compound & space group & method & result & experiment \\
\hline
SrFe4Sb12 & Im-3 & DFT-r2SCAN & mean linear thermal expansion at 300 K 13.5 ppm/K; mean linear thermal expansion from 300 to 1000 K 14.0 ppm/K; fully quasi harmonic thermal expansion at 300 K 14.8 ppm/K; mean Gruneisen parameter at 300 K 1.61; thermal pressure at 300 K 2.8 MPa/K; zero point swelling 0.46 % of volume & - \\
4H hexagonal metallic silver & - & DFT-r2SCAN & mean linear thermal expansion at 300 K 20.0 ppm/K; fully quasi harmonic thermal expansion at 300 K 24.0 ppm/K; mean Gruneisen parameter at 300 K 2.61; thermal pressure at 300 K 6.1 MPa/K; zero point swelling 0.48 % of volume; volume at 300 K 17.64 Å³/atom & volume = 18.04 Å³/atom (diffraction); Ag (Fm-3m): linear thermal expansion coefficient = 19 10⁻⁶/K (298 K); Ag (close-packed, Fm-3m): Grüneisen parameter = 2.4 \\